First-principles data

HSE06 hybrid DFT run on Li7Ni (Fm-3m, no. 225), constrained to the NiAg7 lattice finished: calculated band-gap energy = 0.0 eV
HSE06 hybrid DFT run on Al3GaN3As (Cm, no. 8), P = 4 GPa finished: calculated band-gap energy = 0.0 eV
HSE06 hybrid DFT run on NaIn2I3 (Immm) finished: calculated band-gap energy = 2.2 eV
HSE06 hybrid DFT run on Ta3CN2 (Cm, no. 8) finished: calculated band-gap energy = 0.0 eV
sX-LDA run on GaBa2O3Cl (P4/nmm, no. 129) finished: calculated band-gap energy = 3.3 eV
DD-r²SCANH run on MgSiPSb (I212121, no. 24), constrained to the MgSiPAs lattice finished: calculated band-gap energy = 1.2 eV
DD-r²SCANH run on 2H-AlAgO2 finished: calculated band-gap energy = 3.2 eV [experiment: AlAgO2 (Pna21): optical gap 2.8 eV (give or take 0.1, at an unstated temperature, by diffuse reflectance, on a powder)]
GGA-PBEsol run on fcc Pd, -1.6% (110) biaxial strain finished: calculated band-gap energy = 0.0 eV [experiment: unstrained Pd (Fm-3m): band gap 0 eV (a metal, no gap)]
HSE06 hybrid DFT run on MoSc2C2 (C2/c, no. 15) finished: calculated band-gap energy = 0.0 eV
rMGGAC run on AlGaN2 (R3m), +1.6% biaxial strain in the (0001) plane (remark: doubtful: the run may have ended in a false, metastable or unconverged electronic or spin state) finished: calculated band-gap energy = 3.3 eV
MS0 run on Cr3V2 (I4/mmm, no. 139), -0.5% (110) biaxial strain finished: calculated band-gap energy = 0.0 eV
GGA-PBEsol run on TiHfN2O (I4mm, no. 107) finished: calculated band-gap energy = 0.9 eV